Experiment gives LiTaO3 (R3c) an optical gap of 4.7 eV (near-stoichiometric ferroelectric LiTaO3, UV-visible-NIR absorption). According to DFT-HSE06, LiNbO3-type LiTaO3 has a calculated energy gap of 5.38 eV.

According to DFT-HSE06, LaMoO4 (space group P21/c) has a calculated energy gap of 1.58 eV.

According to DFT-PBEsol, the (110) face of Ti3B2 (space group P4/mbm, tetragonal) has an E_vac − E_F of 3.42 eV.

At the DFT-r2SCAN level, Co3Pb5Si (space group C2/m, monoclinic) shows a mass density of 10.25 g/cc, an energy above the convex hull of competing phases of 393 meV atom⁻¹, a cohesion energy of 3.37 eV atom⁻¹ and a density of states at the Fermi energy of 0.24 per eV per atom.

According to r2SCAN+rVV10, the (111) face of As5Se8 (space group F-43m, cubic) has a surface energy γ of 0.27 J m-2.

According to DFT-r2SCAN, FeIr4 (space group I4/m, tetragonal) has a current spin polarization P (majority minus minority) of 0.00 %, an ω_p,min over all directions of 3.59 eV, a largest principal plasma frequency of 3.85 eV, a resistivity scaling figure of merit ρ_0 × λ of 12.3 10⁻¹⁶ Ω m², a best-axis resistivity scaling figure of merit ρ_0 × λ of 11.5 10⁻¹⁶ Ω m² and a resistivity times electron mean free path along the axis where the product is largest of 12.8 10⁻¹⁶ Ω m².

According to DFT-r2SCAN, the (-132) face of PbMg8Hg3S12 (space group P1, triclinic) has a surface energy γ of 0.48 J m-2.

At the a hydrogen-like model (on r2SCAN+rVV10's band mass) level, K(i) in Sc2TeS2 (space group Immm, orthorhombic) (remark: a hydrogen-like estimate) shows a donor ionisation energy (E_C − E_D) of 0.03 eV and a deepest defect level measured from the nearest band edge of 0.03 eV.

At the DFT-r2SCAN level, the (110) face of FeIrO4 (space group I41md, tetragonal) shows a surface energy γ of 1.61 J m-2.

At the DFT-HSE06 level, BaCu2Te2 (space group Pnma, orthorhombic) shows a calculated smallest valence-to-conduction band separation at the same k-point of 1.28 eV and a calculated E_g (with SOC) of 1.10 eV.

According to DFT-r2SCAN, the (112) face of ZrTa2B4 (space group Immm, orthorhombic) (remark: on (112), O next to Ta, H to B and Ta) has a dissociation barrier of adsorbed H2O (r2SCAN) of 0.36 eV and a r²SCAN transition state energy for dissociative chemisorption of H2O of -0.759 eV.

At the DFT-r2SCAN level, TaV (space group Cmmm) (no spin) shows a mass density of 12.16 g/cc, a cohesion energy of 6.22 eV atom⁻¹ and a density of states at the Fermi energy of 1.68 per eV per atom.

At the r2SCAN+rVV10 level, ScGeTe3 (space group P-31m, trigonal) shows a bulk elastic modulus of 26 GPa.

At the DFT-r2SCAN level, Rb2Ga2Sb2O7 (space group P-3m1, trigonal) shows a magnetization M of 0.00 μB per atom.

According to DFT-r2SCAN, the (11-23) surface of Tb2FeCo3 (space group R-3m) has a surface energy γ of 1.58 J m-2.

According to an optimally tuned hybrid (PBE-based, with a spin-orbit correction), beta-BiF3 has a min. direct gap minus E_g (optimally tuned hybrid DFT) of 0.02 eV.

According to DFT-r2SCAN, Ti3Pd2 (space group P4/mmm, tetragonal) has a bulk elastic modulus of 152 GPa.

At the DFT-r2SCAN level, the (10-11) face of La2Rh3Cu (space group R-3m, rhombohedral) shows an E_vac − E_F of 2.92 eV.

According to r2SCAN+rVV10, the (100) face of sulvanite Cu3NbS4 (space group P-43m, cubic) has a semilocal EA of 2.99 eV and a semilocal ionization energy of 4.82 eV.

According to r2SCAN+rVV10, W3Si4 (space group I4/mmm, tetragonal) has an enthalpy of formation of -0.29 eV atom⁻¹.

At the vdW-DF3-opt2 level, ScHO (space group R-3m, rhombohedral) shows a magnetization M of 0.00 μB per atom.

According to DFT-r2SCAN, Sc8ZnIn23 (space group P4/mmm, tetragonal) has a magnetization M of 0.00 μB per atom.

At the DFT-r2SCAN level, CrMo17N36 (space group R3m, rhombohedral) shows a bulk elastic modulus of 347 GPa.

According to DFT-r2SCAN, Va(C)[0] in HfTa3C4 (space group P2/c, monoclinic) has a net magnetic moment of the vacancy supercell relative to the pristine supercell of 0.00 μ_B.